compound  space group  system  theory  remark  result  observed
MoHfN2  P-3m1  -  SevenNet-l3i5 (machine-learned potential)  -  GH 97.69 GPa; Young's modulus (Voigt–Reuss–Hill average) 268.1 GPa; elastic stiffness coefficient c11 441.2 GPa; elastic stiffness coefficient c12 260.8 GPa; elastic stiffness coefficient c13 293.0 GPa; elastic stiffness coefficient c33 633.6 GPa  -
Zn2NCl  P3m1  -  PBE+D3(BJ)  doubtful  GH 16.66 GPa; Young's modulus (Voigt–Reuss–Hill average) 44.84 GPa; elastic stiffness coefficient c11 128.6 GPa; elastic stiffness coefficient c12 71.37 GPa; elastic stiffness coefficient c13 12.94 GPa; elastic stiffness coefficient c33 53.81 GPa  -
6H-SiC  P63mc  started as P63mc  PBE  -  GH 184.4 GPa; Young's modulus (Voigt–Reuss–Hill average) 429.8 GPa; elastic stiffness coefficient c11 482.7 GPa; elastic stiffness coefficient c12 106.8 GPa; elastic stiffness coefficient c13 53.88 GPa  shear modulus 183 GPa (α (mainly 6H), ceramic, pressureless sintered with B, residual graphite, density 3.163 g/cm3, ultrasonic wave speeds), Young's modulus 450 GPa (α (6H)), C11 500 GPa (6H, single crystal, 298 K, mixed polytype specimen, predominantly 6H), C12 92 GPa (6H, 300 K, ultrasonic resonance), C13 52 GPa (6-layer polytype, single crystal, 300 K)
rock-salt PbTe  -  -  LDA  -  GH 31.29 GPa; Young's modulus (Voigt–Reuss–Hill average) 77.33 GPa; elastic stiffness coefficient c11 138.5 GPa; elastic stiffness coefficient c12 3.92 GPa; elastic stiffness coefficient c44 17.67 GPa  shear modulus 21.1 GPa (rock salt, ultrasonic sound velocity), Young's modulus 56 GPa (cubic, 293 K, polycrystal average from single-crystal data), C11 107.95 GPa (single crystal, 303.2 K), C12 7.7 GPa (altaite, 298 K), C44 13 GPa (altaite, 298 K)
VGeSi  I4mm  -  PET-MAD-S 1.6 (machine-learned potential)  -  GH 127.9 GPa; Young's modulus (Voigt–Reuss–Hill average) 301.4 GPa; elastic stiffness coefficient c11 236.8 GPa; elastic stiffness coefficient c12 119.5 GPa; elastic stiffness coefficient c13 88.36 GPa; elastic stiffness coefficient c33 347.6 GPa  -
ZB GaAs  -  -  PBE  -  GH 39.74 GPa; Young's modulus (Voigt–Reuss–Hill average) 98.41 GPa; elastic stiffness coefficient c11 100.2 GPa; elastic stiffness coefficient c12 43.89 GPa; elastic stiffness coefficient c44 50.06 GPa; Poisson's ratio (Hill) 0.238  shear modulus 46.6 GPa, Young's modulus 120 GPa (zincblende), C11 118.8 GPa (single crystal, 293 K, ultrasonic), C12 53.72 GPa (β-ZnS type, single crystal, 298 K), C44 59.44 GPa (β-ZnS type, single crystal, 298 K), Poisson's ratio 0.24
HgKSb  P63/mmc  -  PET-MAD-S 1.6+D3(BJ) (machine-learned potential)  -  GH 17.86 GPa; Young's modulus (Voigt–Reuss–Hill average) 43.62 GPa; elastic stiffness coefficient c11 80.87 GPa; elastic stiffness coefficient c12 26.95 GPa; elastic stiffness coefficient c13 10.82 GPa; elastic stiffness coefficient c33 23.71 GPa  -
ordered In0.5Sc0.5N  P-4m2  -  PET-OMAD-S (machine-learned potential)  -  GH 43.11 GPa; Young's modulus (Voigt–Reuss–Hill average) 117.0 GPa; elastic stiffness coefficient c11 217.9 GPa; elastic stiffness coefficient c12 75.82 GPa; elastic stiffness coefficient c13 115.9 GPa; elastic stiffness coefficient c33 174.2 GPa  -
SnNiCu2  Amm2  -  SevenNet-0 (machine-learned potential)  -  GH 27.82 GPa; Young's modulus (Voigt–Reuss–Hill average) 78.20 GPa  -
ordered AuAl0.25Ga0.75O2  P-3m1  -  MACE-MPA-0 (machine-learned potential)  -  GH 53.54 GPa; Young's modulus (Voigt–Reuss–Hill average) 142.6 GPa; elastic stiffness coefficient c11 202.4 GPa; elastic stiffness coefficient c12 88.45 GPa; elastic stiffness coefficient c13 88.70 GPa; elastic stiffness coefficient c33 376.7 GPa  -
Cd2AsCl  R3m  -  PET-OMAD-S (machine-learned potential)  -  GH 8.23 GPa; Young's modulus (Voigt–Reuss–Hill average) 22.59 GPa; elastic stiffness coefficient c11 67.50 GPa; elastic stiffness coefficient c12 46.51 GPa; elastic stiffness coefficient c13 13.61 GPa; elastic stiffness coefficient c33 27.89 GPa  -
wurtzite AlAs  P63mc  -  GFN1-xTB (tight binding)  -  GH 27.41 GPa; Young's modulus (Voigt–Reuss–Hill average) 72.36 GPa; elastic stiffness coefficient c11 105.9 GPa; elastic stiffness coefficient c12 54.00 GPa; elastic stiffness coefficient c13 37.31 GPa; elastic stiffness coefficient c33 134.0 GPa  AlAs (F-43m): shear modulus 42.4 GPa, Young's modulus 116 GPa